Computed values

AgSe2Tl in P-31m by PBE => net magnetization 0.0 μ_B/atom
Fe3Si in Fm-3m by vdW-DF3-opt2 => net magnetization 1.2 μ_B/atom; vs experiment: saturation moment per atom 1.2 μB (saturation magnetization)
FePb4S14Sb6 in P21/c by PBE+U (remark: it relaxed far from the starting structure) => net magnetization 0.2 μ_B/atom
NiO in Fm-3m by revTPSS (remark: in its own antiferromagnetic order) => net magnetization 0.0 μ_B/atom